B20 manganese monosilicide by PBEsol -> cell volume per atom 11.2 Å³/atom; vs experiment: volume 11.82 Å³/atom (diffraction)
ordered Sn0.4Ge0.6S0.4Te0.6 in Cm, -1.6% uniaxial strain along [010] by PBEsol -> energy relative to the unstrained structure 1.448 meV per atom, uniaxial stress (tension positive) -1.093 GPa